Simulation summary

[DFT-r2SCAN] SrPd7Sb2P2 [C2/m]: imaginary dielectric function ε2 (interband only) at 0.5 eV = 55, imaginary dielectric function ε2 (interband only) at 0.75 eV = 46, imaginary dielectric function ε2 (interband only) at 1 eV = 28, imaginary dielectric function ε2 (interband only) at 1.25 eV = 20, imaginary dielectric function ε2 (interband only) at 1.5 eV = 18, imaginary dielectric function ε2 (interband only) at 2 eV = 13
[DFT-r2SCAN] orthorhombic Zr₃Rh₄In [Pmma]: resistivity × MFP, worst axis = 26.9 ×10⁻¹⁶ Ω m²
[r2SCAN + spin-orbit coupling] orthorhombic Na₂CaMgSb₂ [Pmc2₁]: spin-orbit-induced spin splitting in the valence band = 40 meV, k-linear spin-splitting coefficient of the valence band = 0.56 eV Å, conduction-band spin splitting = 0.00 meV, k-linear conduction-band spin-splitting coefficient = 0.11 eV Å
[DFT-r2SCAN] tetragonal HfMnRu₂ [P4/mmm]: lightness (L*) = 76, a* coordinate in CIELAB color space = 1, b* coordinate in CIELAB colour space = -1, CIELAB chroma C* = 2
[DFT-r2SCAN] monoclinic Ta₂NbMo₈ [C2/m]: tantalum 5d density of states at the Fermi energy per eV per tantalum atom = 0.39, niobium 4d density of states at the Fermi energy per eV per niobium atom = 0.36, molybdenum 4d density of states at the Fermi energy per eV per molybdenum atom = 0.41
[DFT-r2SCAN] Cu3Sn [R-3m]: bulk modulus B = 117 GPa [lab value: Cu3Sn (Pmmn): bulk modulus = 113.8 GPa (ultrasonic pulse-echo)]
[r2SCAN+U] tetragonal CrVMoO₆ [P4₂nm]: heat of formation = -2.26 eV per atom
[r2SCAN + spin-orbit coupling] tetragonal ordered Rb₀.₅K₀.₅AuF₄ [I4̄]: spin-orbit-induced spin splitting in the valence band = 240 meV, conduction-band spin splitting = 0.00 meV
[DFT-r2SCAN] orthorhombic UFe₅Sn [Pnma]: size of the spin moment per uranium atom with spin-orbit interaction included = 2.27 Bohr magnetons, size of the spin moment per iron atom with spin-orbit interaction included = 2.67 Bohr magnetons, net spin magnetic moment including spin–orbit interaction = 9.67 μB per formula unit
[DFT-r2SCAN] tetragonal Sr₂IrPt₃Si₄ [P4̄m2]: spectral width of the indefinite-permittivity range = 0.28 eV, mean interband ε″ (800–2500 nm) = 39
[r2SCAN+rVV10] rhombohedral La₄ZrN₄ [R3̄m]: computed band-gap energy = 0.00 eV
[DFT-r2SCAN] trigonal WAlGe [P3₂12]: electric field gradient Vzz at Ge = -5.65 ×10²¹ V/m², η of the EFG at Ge = 0.05, unsigned quadrupole coupling constant (QCC) of Ge = 26.8 MHz, highest pure quadrupole resonance frequency of germanium = 4.46 MHz
[DFT-r2SCAN] tetragonal CaPd₅Au₂ [I4/mmm]: Fermi-level DOS including spin-orbit effects = 0.53 per eV per atom
[r2SCAN+rVV10] monoclinic Ba₃InN [C2/m]: bulk modulus B = 21 GPa
[DFT-HSE06] cubic Tl₂SeCl₆ [Fm3̄m]: computed band-gap energy = 3.05 eV
[DFT-r2SCAN] tetragonal NiRh₆Pt [P4/mmm]: volume-normalized absorption cross section of a small nanosphere in water (400–700 nm) = 7.9 μm²/μm³, volume-normalized absorption cross section of a small nanosphere in water (700–1350 nm) = 1.7 μm²/μm³